Simulation summary

r2SCAN run on Ni2ThSi2 (I4/mmm) finished: atomic volume = 15.8 Å³/atom [lab value: volume 15.87 Å³/atom (diffraction)]
r2SCAN+rVV10 run on α-dysprosium(III) sulfide finished: ρ_calc = 6.58 g/cm^3, decomposition energy (negative if stable) = -40 meV atom⁻¹ [lab value: density 6.5 g/cm³ (type A)]
r2SCAN run on WTiB2 (Amm2) finished: bulk modulus B0 = 295 GPa
r2SCAN+U run on NiBa3O4 (R-3) finished: atomic volume = 18.5 Å³/atom